Q: What does rev-vdW-DF2 give for SnS2 [P42/nmc] (remark: without LO-TO splitting)?
A: The top optical phonon is 368 cm-1.
When SnS2 (P-3m1) is measured, the highest zone-centre phonon is 339 cm⁻¹ (single crystal, room-temperature far-infrared reflectivity).

Q: What does rVV10 give for trigonal Bi4Sb2S3 [P-3m1, trigonal] (+2.25% (0001) biaxial strain) (remark: without LO-TO splitting)?
A: The top optical phonon is 195 cm-1.

Task: estimate the PET-OMAD-S (machine-learned potential) result for hexagonal Cu3Ag3Al2 [P-62m, hexagonal] (remark: without LO-TO splitting).
Answer: top optical phonon 306 cm-1

Task: estimate the N12 result for monoclinic CdHgSeTe [Pm, monoclinic] (+1.6% uniaxial deformation along [001]) (remark: without LO-TO splitting).
Answer: top optical phonon 161 cm-1

Q: What does PET-OMat-S (machine-learned potential) give for trigonal Mo2Ru3Ni [P3m1, trigonal] (under +1.5% shear between [11-20] and [1-100]) (remark: without LO-TO splitting)?
A: The top optical phonon is 245 cm-1.

Task: estimate the PET-OMat-S (machine-learned potential) result for rhombohedral ordered Si0.3Ge0.7 [R3m, rhombohedral] (+1% (0001) biaxial strain) (remark: without LO-TO splitting).
Answer: top optical phonon 443 cm-1

Q: What does PET-MAD-S 1.6 (machine-learned potential) give for orthorhombic Pb3CdTe4 [Cmmm, orthorhombic] (remark: without LO-TO splitting)?
A: The top optical phonon is 117 cm-1.

Q: What does Stillinger-Weber (force field) give for Cd2Hg3Te5 [R3m] (-2% biaxial strain in the (0001) plane) (remark: without LO-TO splitting)?
A: The top optical phonon is 201 cm-1.

Task: estimate the PET-OMAD-S (machine-learned potential) result for TaRuC [P-62m] (remark: without LO-TO splitting).
Answer: top optical phonon 513 cm-1

Task: estimate the r²SCAN result for monoclinic In2Al2N3As [Pm, monoclinic] (remark: without LO-TO splitting).
Answer: top optical phonon 635 cm-1

Q: What does r²SCAN give for rhombohedral AuSiAs [R3m, rhombohedral] (+3% uniaxial deformation along [11-20]) (remark: without LO-TO splitting)?
A: The top optical phonon is 479 cm-1.

Task: estimate the HSE result for hexagonal WPt5 [P-62m, hexagonal] (remark: without LO-TO splitting).
Answer: top optical phonon 188 cm-1

Task: estimate the BEEF-vdW result for δ-Sb2Te (remark: without LO-TO splitting).
Answer: top optical phonon 169 cm-1
Experimentally, Sb2Te (P-3m1) has a highest zone-centre phonon of 162 cm⁻¹ (film, Raman at room temperature).

Task: estimate the r²SCAN result for tetragonal Ca2CuO4 [I4/mmm, tetragonal] (in the unit cell of Sr2CuO4) (remark: without LO-TO splitting).
Answer: top optical phonon 564 cm-1

Task: estimate the GGA-PBEsol result for monoclinic InGaAl2N4 [C2/m, monoclinic] (under 4 GPa pressure) (remark: without LO-TO splitting).
Answer: top optical phonon 694 cm-1

Task: estimate the PET-MAD-S 1.6 (machine-learned potential) result for orthorhombic NbMoN2 [Pnnm, orthorhombic] (remark: without LO-TO splitting).
Answer: top optical phonon 580 cm-1

Task: estimate the HSE result for monoclinic CaPb2SnTe4 [P2/m, monoclinic] (+1.2% uniaxial deformation along [001]) (remark: without LO-TO splitting).
Answer: top optical phonon 168 cm-1

Task: estimate the PET-OMAD-S (machine-learned potential) result for HfPbGe2O8 [C2/m] (remark: without LO-TO splitting).
Answer: top optical phonon 766 cm-1

Task: estimate the GGA-PBEsol result for tetragonal Nb2FePtSn2 [I-42d, tetragonal] (+1.5% (100) biaxial strain) (remark: without LO-TO splitting).
Answer: top optical phonon 266 cm-1

Q: What does HSE give for cubic Nb3W5 [Im-3m, cubic] (in the unit cell of V3W5) (remark: without LO-TO splitting)?
A: The top optical phonon is 326 cm-1.

Q: What does GGA-PBEsol give for cubic LiZrPdGa [F-43m, cubic] (remark: without LO-TO splitting)?
A: The top optical phonon is 397 cm-1.

Q: What does PET-OMat-S (machine-learned potential) give for tetragonal CaIrGa3 [I4mm, tetragonal] (remark: without LO-TO splitting)?
A: The top optical phonon is 218 cm-1.

Task: estimate the GGA-PBEsol result for trigonal Al6As5Sb [P3m1, trigonal] (+1.5% (0001) biaxial strain) (remark: without LO-TO splitting).
Answer: top optical phonon 374 cm-1

Task: estimate the Stillinger-Weber (force field) result for trigonal Cd4SSe2Te [P3m1, trigonal] (remark: without LO-TO splitting).
Answer: top optical phonon 351 cm-1

Task: estimate the PET-OMat-S+D3(BJ) (machine-learned potential) result for trigonal K2ThBr6 [P-31m, trigonal] (+2% uniaxial deformation along [11-20]) (remark: without LO-TO splitting).
Answer: top optical phonon 175 cm-1

Q: What does GFN1-xTB (tight binding) give for B5N4As [I-4m2] (remark: without LO-TO splitting)?
A: The top optical phonon is 1062 cm-1.

Q: What does r²SCAN give for rhombohedral Cd4SSeTe2 [R3m, rhombohedral] (under 3 GPa pressure) (remark: without LO-TO splitting)?
A: The top optical phonon is 224 cm-1.

Q: What does r²SCAN give for tetragonal Ag2ScBO4 [I-4, tetragonal] (under +2.4% shear between [100] and [001]) (remark: without LO-TO splitting)?
A: The top optical phonon is 860 cm-1.

Q: What does r²SCAN give for trigonal RbCdLaF6 [P312, trigonal] (remark: without LO-TO splitting)?
A: The top optical phonon is 420 cm-1.

Q: What does r²SCAN give for orthorhombic CdZn3SeTe3 [Amm2, orthorhombic] (+0.5% (010) biaxial strain) (remark: without LO-TO splitting)?
A: The top optical phonon is 191 cm-1.

Q: What does r²SCAN give for tetragonal ScAl4P5 [I-4, tetragonal] (in the unit cell of ScAl4As5) (remark: without LO-TO splitting)?
A: The top optical phonon is 366 cm-1.

Task: estimate the r²SCAN result for BeCd4SeTe4 [Imm2] (remark: without LO-TO splitting).
Answer: top optical phonon 415 cm-1